Compound; Symmetry; Case; Functional; Remark; Result; experimental value
TiCu2BaS4; No. 23; -; HSE06; -; cell volume per atom 23.1 A^3/atom; -
Pb6ZnBa; No. 123; -; HISS+SOC; -; cell volume per atom 33.3 A^3/atom; -
Al3Ga3S6TeSe2; Cm; +1% biaxial strain in the (001) plane; TASK; -; direction-averaged hole mass mh (harmonic mean) 0.835 m_0; -
Cu2Ni3Co3; No. 31; shear strain of +2.25% between the [010] and [100] directions; PBEsol; -; net magnetization 0.82 μB per atom; -
CuZrF6; P21/c; -; r2SCAN; doubtful: it includes the strain energy of another functional's geometry; energy per atom referenced to the P-1 atomic arrangement 122.9 meV atom⁻¹; -
Si2H2Cl4; P21/c; at 1 GPa; HISS; -; theoretical smallest direct gap 6.416 eV; -
Pt7Ti; No. 187; -; HSE06; -; cell volume per atom 15.1 A^3/atom; -
CO; No. 62; 0.5 GPa; evGW0@PBEsol; doubtful: the result may owe much to the strain of another method's geometry; "reflectance R at λ = 589 nm 1.990 %; refractive index at 589 nm 1.329; refractive index at 193 nm 1.373; extinction coefficient κ (λ = 193 nm) 0.000"; CO (P213): refractive index = 1.3 (film, at 632.8 nm, 20 K, laser interferometry)
AgInSn; F-43m; -; LAK; -; cell volume per atom 27.1 A^3/atom; -
Ni5Pd2Fe2; No. 12; -; r2SCAN; -; cell volume per atom 11.9 A^3/atom; -
Hf2Se3; No. 12; -; r2SCAN; -; cell volume per atom 22.5 A^3/atom; -
Ge-III; -; -; HSE06; -; "lattice constant a 5.937 Å; c-axis length 7.052 Å; calculated density 5.822 g/cm^3; ⟨dNN⟩ 2.482 Å; smallest first-neighbour distance of germanium 2.482 Å; maximum first-shell Ge–neighbour separation r_max 2.510 Å"; a = 5.927, c = 6.969 Å (simple tetragonal st12 (Ge-III), X-ray diffraction), density = 5880 kg/m³ (γ, tP12, metastable, decompressed from high pressure)
NiCo2Fe3; No. 12; 9 GPa; HSE12s; -; "density of electronic states g(E) within roughly 0.2 eV on either side of the Fermi level 0.303 states/eV per atom; spin polarization ratio near the Fermi energy -41.98 %; maximum spin magnetic moment on a single atom 3.253 μB"; -
Ta2O5; No. 51; -; r2SCAN; -; theoretical Eg 2.46 eV; Ta2O5 (phase not stated): band gap = 3.9 eV
AuCN; No. 160; -; r2SCAN+D3(BJ); -; stiffness matrix element C44 -1.40 GPa; -
NiPtCo5Fe7; No. 99; -; PET-OMat-S (machine-learned potential); -; "stiffness matrix element C44 111.2 GPa; isotropic Poisson ratio (VRH) 0.351; polycrystalline longitudinal sound velocity 5.184 km s⁻¹; transverse acoustic velocity vT in polycrystalline form 2.487 km s⁻¹; θD from elastic constants 365.3 K"; -